PBE+D3(BJ) predicts that cinnabar-type HgTe has a volume of 30 Å³ per atom. Measurements on HgTe (F-43m) find a volume of 33.70 Å³/atom (diffraction).
PBEsol gives CsTlTiCl₆ [P3m1] a volume of 28 Å³ per atom.
PBEsol predicts that WSiC₂ [P3m1] has a volume of 12 Å³ per atom.
PBEsol gives tetragonal BaC₂ [I4/mmm] a volume of 22 Å³ per atom.
MACE-MPA-0+D3(BJ) (machine-learned potential) gives YAlO₃ [R3m] a volume of 12 Å³ per atom. Experimentally, YAlO3 (P63/mmc) has a volume of 12.34 Å³/atom (diffraction).
EAM (force field) predicts that Fe₄Co₂PtNi [C2/m] ((001) biaxial strain, ε = -2%) has a volume of 11 Å³ per atom.
PBE predicts that HfTiN₂ [P4/mmm] has a volume of 11 Å³ per atom.
PBEsol predicts that Sc₃Y₂AlN₆ [C2/m] has a volume of 12 Å³ per atom.
PET-OMAD-S (machine-learned potential) gives In₂AsSb [R-3m] a volume of 25 Å³ per atom.
GFN1-xTB (tight binding) gives In6GaAlN8 [P3m1] (+1.5% biaxial strain in the (0001) plane) a volume of 16 Å³ per atom.
PBEsol gives CaZn₂CdO₄ [Pm] a volume of 14 Å³ per atom.
Tersoff (force field) predicts that 39R-SiC [R3m] (+0.75% uniaxial strain along [0001]) has a volume of 10 Å³ per atom. Experiment gives unstrained SiC (P3m1) a volume of 10.34 Å³/atom (diffraction).
r²SCAN gives WTeO₆ [P4mm] a volume of 14 Å³ per atom.
PW91 predicts that Rb₂Ag₂Ti₂PN₃ [Fmm2] has a volume of 22 Å³ per atom.
PBE+D3 predicts that In₂AlAs₃ [P3m1] has a volume of 27 Å³ per atom.
MACE-MPA-0 (machine-learned potential) predicts that half-Heusler IrMnSb [F-43m] has a volume of 19 Å³ per atom.
rev-vdW-DF2 predicts that TiMo₂WTe₈ [Pmm2] has a volume of 26 Å³ per atom.
MEAM (force field) gives rock-salt NbC ((111) biaxial strain, ε = -3%) a volume of 11 Å³ per atom. In experiments on unstrained NbC (Fm-3m), the volume is 11.16 Å³/atom (diffraction).
LDA gives Th₂ZnN₃ [Immm] a volume of 14 Å³ per atom.
PBEsol predicts that GaAlAs₂ [P3m1] has a volume of 23 Å³ per atom.
r²SCAN gives SnSi₁₁ [C222] ((001) biaxial strain, ε = +1.5%) a volume of 17 Å³ per atom.
PET-MAD-S 1.6 (machine-learned potential) gives Mg3HgSTe3 [Pmm2] (-1% uniaxial strain along [100]) a volume of 31 Å³ per atom.
r²SCAN gives NbMo [Cmm2] ((001) biaxial strain, ε = -0.5%) a volume of 17 Å³ per atom.
PET-OMAD-S (machine-learned potential) predicts that Sn₅SSe₄ [R-3m] has a volume of 26 Å³ per atom.
PBEsol predicts that LiFeP [P4/nmm] (ε_[001] = -1.5%, uniaxial) has a volume of 13 Å³ per atom.
PBE predicts that Zr₃NiSi₄ [Pm] has a volume of 17 Å³ per atom.
MACE-MPA-0+D3(BJ) (machine-learned potential) predicts that Sc₂In₂AlGaN₆ [Pm] has a volume of 11 Å³ per atom.
PBE+D3(BJ) gives AlAsO₄ [P3₂21] a volume of 13 Å³ per atom. Experimentally, it has a volume of 13.68 Å³/atom (diffraction).
PET-OMat-S (machine-learned potential) predicts that α-PbO₂ has a volume of 14 Å³ per atom. When it is measured, the volume is 13.49 Å³/atom (diffraction).
PBE gives BaHfGe₂Cl [Cc] (ε_[100] = -1.2%, uniaxial) a volume of 27 Å³ per atom.
PBEsol predicts that fluorite-type CoSi2 [Fm-3m] (+2% biaxial strain in the (001) plane) has a volume of 13 Å³ per atom. In the lab, unstrained CoSi2 (Fm-3m) shows a volume of 12.87 Å³/atom (diffraction).
PBE+D3(BJ) predicts that AlCl₃ [C2/m] ((001) biaxial strain, ε = +2.4%) has a volume of 23 Å³ per atom. Experiment gives unstrained AlCl3 (C2/m) a volume of 22.09 Å³/atom (diffraction).